Computed values

Compound; Space group; Case; experiment; Functional; Remark; Result
GaF3; R-3c; -; volume 11.77 Å³/atom (293 K, diffraction); SevenNet-l3i5 (machine-learned potential); -; volume 12.5 Å³/atom
ZrGeSi2O8; Imm2; -; -; MS2; -; reciprocal of the direction-averaged inverse hole effective mass 1.635 m_e
AlGaBAs3; P3m1; -; -; PBE; without LO-TO splitting; maximum zone-center phonon frequency (no LO-TO splitting) 613 cm⁻¹
PdIrGe2; Pmc21; -; -; PBEsol; -; electronic density of states near the Fermi level (within about 0.2 eV) 0.186 states/eV per atom
PdFe2Ru; P4/mmm; at 8 GPa; -; PBEsol; doubtful; total magnetic moment per atom 0.00 μ_B/atom
Sn2ZrHfSe8; -; isolated sheet, -1.2% uniaxial strain along a shortest lattice vector; -; LDA; doubtful; strain energy 0.326 meV/atom
Cu2S; Pn-3m; -; -; LDA; -; "single-crystal elastic constant C11 82.68 GPa; single-crystal elastic constant C12 82.80 GPa; single-crystal elastic constant C44 -2.20 GPa"
MoSiC2; R3m; -; -; PBE; -; volume 11.7 Å³/atom
CdAs2O6; P-31m; +1.5% biaxial strain in the (0001) plane; -; PBEsol; without LO-TO splitting; maximum zone-center phonon frequency (no LO-TO splitting) 711 cm⁻¹
Y2CdP2Br2; R3m; -0.75% biaxial strain in the (0001) plane; -; PET-MAD-S 1.6 (machine-learned potential); -; "strain energy 0.970 meV/atom; mean biaxial stress (tension positive) -0.712 GPa"
Ga5Co2Ru3; R-3m; +1.5% biaxial strain in the (0001) plane; -; LDA; doubtful; electronic density of states near the Fermi level (within about 0.2 eV) 0.621 states/eV per atom
alpha-FeSi2; -; +1.5% uniaxial strain along [100]; -; rVV10; "doubtful: differences from other cells or methods may come from unequal k-meshes, smearings or other settings; without LO-TO splitting"; maximum zone-center phonon frequency (no LO-TO splitting) 531 cm⁻¹
B6NSb5; P3m1; -; -; PET-OMat-S (machine-learned potential); -; formation energy 0.58 eV per atom
otavite (CdCO3); -; -0.75% biaxial strain in the (10-10) plane; -; r²SCAN; -; calculated bandgap energy 3.44 eV
GeSi2O6; C2; +1% biaxial strain in the (001) plane, other dimensions held; -; HSE06@PBE; -; calculated minimum direct band gap 6.647 eV
Al2MnVB2; Amm2; +2% biaxial strain in the (001) plane; -; r²SCAN; -; total magnetic moment per atom 0.24 μ_B/atom